Formula  Space group  System  Method  Remark  V/N [Å³ per atom]  experimental value
TlYS2  R3m  -  rSCAN  -  26.3  -
YLiSe₂  R3m  -  DFT-r2SCAN  -  24.3  -
Zr₃S₅Te  P3m1  -  rVV10  -  24.4  -
Mg2SiSe4  I-42m  -  SevenNet-0 (machine-learned potential)  -  27.5  -
GaCoRuTi  F4̄3m  under 4 GPa pressure  HISS  -  12.5  -
NbAu₃SeS₂Te  Cm  -  PET-OMat-S+D3(BJ) (machine-learned potential)  -  26.4  -
Ti₂Si  I4/mcm  -  DFT (LDA)  -  14.8  -
Cr₂P₂O₇  C2/m  -  DFT-PBEsol  not the ground state  11.8  Cr2P2O7 (C2/c): volume 11.83 Å³/atom (140 K, diffraction)
Al₄N₃P  Pm  -  DFT-r2SCAN  -  12.5  -
V3Cu2  I4/mmm  -  PET-MAD-S 1.6 (machine-learned potential)  -  12.5  -
BiInTi₆  P6̄m2  -  DFT-HSE06  -  18.0  -
Ge₃Ga₃Sb₃SeS₂  P31m  -1% [112̄0] uniaxial strain  MACE-MPA-0+D3(BJ) (machine-learned potential)  -  26.5  -
AuTa₃  Cmmm  -  DFT-HSE06  -  17.7  AuTa3 (Pm-3n): volume 17.78 Å³/atom (diffraction)
Zn₆S₃Te₂Se  C2  -  AM05  -  23.2  -
Sn₂InNi₃  P6/mmm  (0001) plane strained biaxially by -3%  DFT-r2SCAN  -  16.3  -
Al₃Ta  P6₃/mmc  -  PET-OMat-S (machine-learned potential)  -  16.1  Al3Ta (I4/mmm): volume 15.75 Å³/atom (293 K, diffraction)
MgHgO2  R-3m  +1.2% uniaxial strain along [0001]  SevenNet-0 (machine-learned potential)  -  14.0  -
AlNiP  F4̄3m  -  PET-OMat-S (machine-learned potential)  -  13.6  -
VTiC  Pmn2₁  -  BEEF-vdW  -  12.1  -
AuK  P6̄m2  -  DFT-HSE06  -  39.8  -
CdO  R3m  -  DFT-r2SCAN  -  16.5  CdO (Fm-3m): volume 12.95 Å³/atom (diffraction)
CsRb2InBr3Cl  Pm  +1.6% biaxial strain in the (001) plane  SevenNet-l3i5 (machine-learned potential)  -  42.7  -
AgZn₅Si  P4/mmm  -  PET-OMat-S (machine-learned potential)  -  16.3  -
Hf₂N₂O  I4/mmm  -  SevenNet-l3i5 (machine-learned potential)  -  17.4  -